Computed values

Nb₅Ge₃ (space group No. 140) | PBE | DOS within ~0.4 eV of EF 0.447 states/eV per atom
ScGaAl₂N₄ (space group No. 10) | PBEsol | bulk modulus K 237 GPa
hcp Co (space group No. 194), +2% uniaxial strain along [0001] | EAM (force field) | volume 11.3 A^3/atom [observed: unstrained Co (P63/mmc): volume = 11.08 Å³/atom (diffraction)]
LiAlTaP₃ (space group No. 40) | PET-MAD-S 1.6 (machine-learned potential) (remark: without LO-TO splitting) | highest optical phonon frequency at Γ 423 1/cm
In₂GaAlS₆ (space group No. 187) | PBEsol | computed energy gap 0.35 eV
WMoS₄ (space group No. 160) | MACE-MPA-0+D3(BJ) (machine-learned potential) | volume 17.6 A^3/atom
GaLuO₃ (space group No. 44) | AM05 (remark: doubtful) | harmonic average of the effective mass of holes over crystal directions 1.601 m₀
PbSn₂SSe₂ (space group No. 164), -2.4% biaxial strain in the (11-20) plane | optB86b-vdW | volume 26.0 A^3/atom
LaYNb₂O₈ (space group No. 3), +0.75% biaxial strain in the (100) plane | HSE06@PBE | computed minimum direct energy gap 5.675 eV
Mn₂FeSb (space group No. 216) | PBEsol (remark: doubtful) | formation enthalpy 0.08 eV atom⁻¹
Al₂AsSb (space group No. 160), +1% biaxial strain in the (0001) plane | r2SCAN+rVV10 | computed energy gap 0.82 eV
Y₃Sc₂Ga₃N₈ (space group No. 8) | r2SCAN | volume 12.8 A^3/atom
Rb₄CuFeF₈ (space group No. 140) | r2SCAN | maximum local spin moment 3.760 μ_B
Sc₃AlN₄ (space group No. 221) | PET-MAD-S 1.6 (machine-learned potential) | volume 10.7 A^3/atom
SnSi₄Ge₅ (space group No. 119), -1.2% biaxial strain in the (001) plane | PBEsol | strain-induced change in total energy 2.819 meV atom⁻¹ | direction-averaged in-plane stress σip (positive for tension) -1.666 GPa
IrPt₃Si₄ (space group No. 107) | revTPSS (remark: doubtful: it includes the strain energy of another functional's geometry) | formation enthalpy -0.67 eV atom⁻¹
PbSc₂B₂Se₇ (space group No. 155) | PBEsol (remark: doubtful: it includes the strain energy of another functional's geometry) | formation enthalpy -0.55 eV atom⁻¹
WSSe (space group P-3m1), +2% uniaxial strain along [11-20], other dimensions held | LDA (remark: doubtful) | electron effective mass m* 0.53 m₀
rock-salt NbC (space group Fm-3m) | PW91 | elastic modulus C44 176.4 GPa | Poisson's ratio νH in the Hill approximation 0.218 | longitudinal wave velocity of the polycrystalline aggregate 8.685 km/s | transverse elastic wave velocity in the polycrystal 5.215 km/s | Debye temperature from elastic constants 764.7 K [observed: C44 = 150 GPa (rock salt, single crystal), Poisson's ratio = 0.21 (fcc), Debye temperature = 790 K (calorimetric, T³ term of the low-temperature heat capacity)]
ScGaO₃ (space group No. 155), +2% biaxial strain in the (0001) plane, other dimensions held | PBE | direction-averaged in-plane stress σip (positive for tension) 8.408 GPa
TiTaCo₆ (space group No. 123), +4.5% biaxial strain in the (100) plane | PBE | magnetic moment 0.56 μ_B/atom
ZnO (space group F-43m) | LDA (VWN) (remark: doubtful: it includes the strain energy of another functional's geometry) | energy difference ΔE with respect to the wurtzite phase 6.71 meV atom⁻¹
TiMo (space group No. 65) | revTPSS | DOS within ~0.2 eV of EF 1.066 states/eV per atom | Fermi-surface average of vF 4.881 10⁵ m/s
FeVO4 (space group Cmcm) | PBE (remark: not the ground state) | maximum local spin moment 3.963 μ_B [observed: FeVO4 (P-1): ordered moment = 4.51 μB (for Fe, the largest of three sites, along the ellipse's major axis, at 2 K, by neutron diffraction)]